{"compound": "olivine-type S4Tm2Zn", "method": "AM05", "lattice constant a [Å]": 13.246, "lattice constant b [Å]": 7.714, "lattice constant c [Å]": 6.208, "expt.": "a = 13.308, b = 7.769, c = 6.285 Å (diffraction, on the paper's own axes)"}
{"compound": "α-BiNbO4", "method": "HSE06+D3", "lattice constant a [Å]": 5.637, "lattice constant b [Å]": 11.589, "lattice constant c [Å]": 4.951, "expt.": "a = 5.683, b = 11.717, c = 4.985 Å (diffraction, on the paper's own axes)"}
{"compound": "tetragonal CeO4V", "space_group": "I41/amd, no. 141", "method": "B3LYP", "lattice constant a [Å]": 7.462, "lattice constant c [Å]": 6.543, "expt.": "a = 7.354, c = 6.488 Å (wakefieldite, zircon type, natural mineral with small Pb content)"}
{"compound": "In4(P2S6)3", "space_group": "P21/c", "method": "r2SCAN meta-GGA", "lattice constant a [Å]": 7.095, "lattice constant b [Å]": 10.601, "lattice constant c [Å]": 18.382, "cell angle β [degrees]": 106.76}
{"compound": "Ga5O12Y3", "space_group": "Ia-3d, no. 230", "method": "rVV10", "lattice constant a [Å]": 12.457, "expt.": "a = 12.27 Å (garnet)"}
{"compound": "B20 FeSi", "method": "r²SCAN+D3", "lattice constant a [Å]": 4.383, "expt.": "a = 4.517 Å (B20)"}
{"compound": "Ag3CuS2", "space_group": "I41/amd", "method": "vdW-DF2", "lattice constant a [Å]": 9.834, "lattice constant c [Å]": 11.459, "expt.": "a = 8.637, c = 11.769 Å (powder XRD)"}
{"compound": "P2S6Zn2", "space_group": "C2/m, no. 12", "method": "BLYP", "remark": "it relaxed far from the starting structure", "lattice constant a [Å]": 6.157, "lattice constant b [Å]": 10.667, "lattice constant c [Å]": 12.694, "cell angle β [degrees]": 101.17, "expt.": "a = 5.958, b = 10.325, c = 6.765 Å (monoclinic layered, single crystal, single-crystal XRD, on the paper's own axes)"}
{"compound": "CaMn2O4", "space_group": "Pbcm, no. 57", "method": "r²SCAN+U", "lattice constant a [Å]": 3.162, "lattice constant b [Å]": 9.994, "lattice constant c [Å]": 9.696, "expt.": "a = 3.159, b = 9.996, c = 9.678 Å (300 K, diffraction, on the paper's own axes)"}
{"compound": "Hg2SO4", "space_group": "P2/c", "method": "PBE0", "lattice constant a [Å]": 6.277, "lattice constant b [Å]": 4.615, "lattice constant c [Å]": 8.542, "cell angle β [degrees]": 92.99, "expt.": "a = 6.28, b = 4.427, c = 8.367 Å (X-ray diffraction, on the paper's own axes)"}
{"compound": "tolbachite (Cl2Cu)", "space_group": "C2/m, no. 12", "method": "revPBE+D3", "lattice constant a [Å]": 6.760, "lattice constant b [Å]": 3.301, "lattice constant c [Å]": 6.527, "cell angle β [degrees]": 120.72, "expt.": "a = 6.799, b = 3.294, c = 6.772 Å (monoclinic layered, 2.55 K, neutron powder diffraction, on the paper's own axes)"}
{"compound": "hexagonal GaMnPt", "method": "OFR2", "lattice constant a [Å]": 4.294, "lattice constant c [Å]": 5.486, "expt.": "a = 4.331, c = 5.574 Å (300 K, neutron powder diffraction)"}
{"compound": "LuAu2", "space_group": "I4/mmm", "method": "r2SCAN meta-GGA", "lattice constant a [Å]": 3.652, "lattice constant c [Å]": 8.906, "expt.": "a = 3.623, c = 8.875 Å (MoSi2 type)"}
{"compound": "CCs2O3", "space_group": "P21/c, no. 14", "method": "r2SCAN meta-GGA", "lattice constant a [Å]": 6.108, "lattice constant b [Å]": 10.110, "lattice constant c [Å]": 8.315, "cell angle β [degrees]": 97.11}
{"compound": "CuLaOSe", "space_group": "P4/nmm, no. 129", "method": "DFT (PBE)", "lattice constant a [Å]": 4.075, "lattice constant c [Å]": 8.848, "expt.": "a = 4.067, c = 8.801 Å"}
{"compound": "trigonal Bi2Br9Cs3", "method": "revPBE+D3", "lattice constant a [Å]": 8.033, "lattice constant c [Å]": 9.944, "expt.": "a = 7.967, c = 9.842 Å (layered vacancy-ordered perovskite, 300 K, powder XRD)"}
{"compound": "pyrochlore O7Ti2Y2", "method": "HSE06 hybrid DFT", "lattice constant a [Å]": 10.065, "expt.": "a = 10.095 Å (pyrochlore, X-ray diffraction)"}
{"compound": "kagome Bi5CsTi3", "method": "revTPSS", "lattice constant a [Å]": 5.770, "lattice constant c [Å]": 9.493}
{"compound": "Ni3S2", "space_group": "R32", "method": "vdW-DF2", "lattice constant a [Å]": 5.936, "lattice constant c [Å]": 7.366, "expt.": "a = 5.746, c = 7.134 Å (heazelwoodite, rhombohedral)"}
{"compound": "B3Ca4LaO10", "space_group": "Cm, no. 8", "method": "revTPSS", "lattice constant a [Å]": 8.166, "lattice constant b [Å]": 16.066, "lattice constant c [Å]": 3.641, "cell angle β [degrees]": 101.56, "expt.": "a = 8.166, b = 16.076, c = 3.631 Å (295 K, powder XRD, on the paper's own axes)"}
{"compound": "cyanospinel C4HgK2N4", "method": "SCAN", "lattice constant a [Å]": 12.739, "expt.": "a = 12.79 Å (H1_1 (spinel type), diffraction)"}
{"compound": "Pb2Pd", "space_group": "I4/mcm, no. 140", "method": "HSEsol", "lattice constant a [Å]": 6.776, "lattice constant c [Å]": 5.910, "expt.": "a = 6.84, c = 5.82 Å (CuAl2 type (C16))"}
{"compound": "Ni2MnIn", "space_group": "Fm-3m", "method": "rVV10", "lattice constant a [Å]": 6.081, "expt.": "a = 6.071 Å (X-ray diffraction)"}
{"compound": "zircon-type LuO4V", "method": "PBE0", "lattice constant a [Å]": 7.035, "lattice constant c [Å]": 6.209, "expt.": "a = 7.025, c = 6.235 Å (powder)"}